First-principles data

Task: estimate the DFT (r2SCAN) result for P3S2SeY6 in C2/m.
Answer: ε′(633 nm) 1.3 and imaginary dielectric function ε2(633 nm) 0.99

Q: What does DFT (r2SCAN) give for BiGe2Y2 in P4/mbm?
A: The maximum ρλ over the transport axes is 23.0 ×10⁻¹⁶ Ω m².

Task: estimate the r2SCAN+U result for Ca2Fe2O5 (dicalcium ferrite) in Fmmm.
Answer: cell volume per atom 12.5 Å³ per atom
When Ca2Fe2O5 (Pnma) is measured, the volume is 12.40 Å³/atom (diffraction).

Q: What does DFT (r2SCAN) give for NbTaW in Cmcm?
A: The E_f is -0.05 eV per atom.

Q: What does r2SCAN+rVV10 give for C16H15NO8 in P-1?
A: The energy separation ΔE to the next valence band is 0.00 eV.

Task: estimate the DFT (r2SCAN) result for Sr2Mg2Au in C2/c.
Answer: maximum ρλ over the transport axes 28.0 ×10⁻¹⁶ Ω m²

Q: What does DFT (r2SCAN) give for Hf3Nb3Sn2 in R32?
A: The occupation n_5d per Hf atom is 3.0, the barycentre of the filled part of the Hf 5d band referenced to the Fermi energy is -1.83 eV, the occupation n_4d per Nb atom is 4.4, the barycentre of the filled part of the Nb 4d band referenced to the Fermi energy is -1.64 eV, the occupation n_5s per Sn atom is 1.2 and the barycentre of the filled part of the Sn 5s band referenced to the Fermi energy is -8.38 eV.

Q: What does DFT (r2SCAN) give for InPd4Sn3Y2 in P-4m2?
A: The E_f is -0.75 eV per atom.

Q: What does DFT (r2SCAN) give for La6Ni3Zn in P21/m?
A: The nearest-neighbour Ni–Ni distance is 2.47 angstrom, the nearest-neighbour bond length d(La–Ni) is 2.76 angstrom and the nearest-neighbour bond length d(La–Zn) is 3.10 angstrom.

Task: estimate the DFT (r2SCAN) result for La2OScSn in P4/mmm.
Answer: occupation n_5s per Sn atom 1.3, barycentre of the filled part of the Sn 5s band referenced to the Fermi energy -7.36 eV, occupation n_5p per Sn atom 2.8, barycentre of the filled part of the Sn 5p band referenced to the Fermi energy -2.17 eV, occupation n_2p per O atom 4.8 and barycentre of the filled part of the O 2p band referenced to the Fermi energy -5.83 eV

Task: estimate the DFT (r2SCAN) result for Co2CrIr in Cmcm.
Answer: mean Bader basin volume V_Bader of Cr 9.5 Å3, mean Bader basin volume V_Bader of Co 10.8 Å3 and mean Bader basin volume V_Bader of Ir 17.6 Å3

Q: What does hybrid DFT (HSE06) give for ordered AlSb0.5As0.5 in P-4m2?
A: The calculated direct band gap is 1.33 eV, the calculated Eg (with SOC) is 1.14 eV and the calculated Eg^dir (with SOC) is 1.14 eV.

Task: estimate the DFT (r2SCAN) result for Ca3Pd3Ga8 in Immm.
Answer: DOS(EF) 0.28 per eV per atom

Task: estimate the DFT (r2SCAN) result for Ag2AlZn8 in C2/m.
Answer: maximum ρλ over the transport axes 13.2 ×10⁻¹⁶ Ω m²

Task: estimate the DFT (r2SCAN) result for AuMg6Pd5 in Cmmm.
Answer: E_f -0.70 eV per atom

Task: estimate the DFT (r2SCAN) result for Cr6P4Ti in P-6m2.
Answer: cell volume per atom 12.7 Å³ per atom

Task: estimate the DFT (r2SCAN) result for LaNiPtY in Amm2.
Answer: 44 component of the elastic stiffness tensor in Voigt notation 26.4 GPa, 55 component of the elastic stiffness tensor in Voigt notation 34.6 GPa and 66 component of the elastic stiffness tensor in Voigt notation 26.7 GPa

Task: estimate the DFT (r2SCAN) result for GaIn2Sn in Fm-3m.
Answer: mean Bader basin volume V_Bader of In 24.8 Å3, mean Bader basin volume V_Bader of Ga 22.7 Å3 and mean Bader basin volume V_Bader of Sn 27.8 Å3

Q: What does DFT (r2SCAN) give for FeNi5Pt2 in Pbam?
A: The free-carrier plasma frequency is 5.61 eV, the Fermi-surface rms average of vF is 4.59 ×10⁵ m/s, the ρ0 × λ is 10.1 ×10⁻¹⁶ Ω m², the lowest plasma frequency ωp is 5.44 eV, the maximum plasma frequency is 5.84 eV and the ρ0λ along the best axis is 8.96 ×10⁻¹⁶ Ω m².

Task: estimate the DFT (r2SCAN) result for In4Mg2Sc in Cmmm.
Answer: 11 component of the elastic stiffness tensor in Voigt notation 74.4 GPa, 12 component of the elastic stiffness tensor in Voigt notation 43.8 GPa, 13 component of the elastic stiffness tensor in Voigt notation 40.1 GPa, 22 component of the elastic stiffness tensor in Voigt notation 91.4 GPa, 23 component of the elastic stiffness tensor in Voigt notation 26.9 GPa and 33 component of the elastic stiffness tensor in Voigt notation 83.4 GPa

Q: What does r2SCAN+rVV10 give for AuO2PdRb5 in P4/mmm?
A: The Vzz at the O nucleus is 6.40 ×10²¹ V/m², the quadrupole asymmetry parameter for oxygen is 0.00, the magnitude of the O quadrupole coupling constant is 3.96 MHz and the highest ν_NQR(O) is 1.19 MHz.

Task: estimate the DFT (r2SCAN) result for B3TaZr in Cmcm.
Answer: ε″ (interband, 3 eV) 15 and ε″ (interband, 5 eV) 10

Task: estimate the DFT (r2SCAN) result for AlCa2FO3 in P4/nmm.
Answer: occupation n_3p per Al atom 0.7, Al 3p-band center vs. VBM (occupied states) -4.31 eV, occupation n_2p per O atom 5.3, O 2p-band center vs. VBM (occupied states) -2.59 eV, occupation n_2p per F atom 5.8 and F 2p-band center vs. VBM (occupied states) -4.85 eV

Q: What does DFT (r2SCAN) give for AlGa5 in Cmmm?
A: The lightness (L*) is 97, the color coordinate a* is 0.00, the b* (CIELAB color) is 0.00 and the CIELAB chroma is 0.00.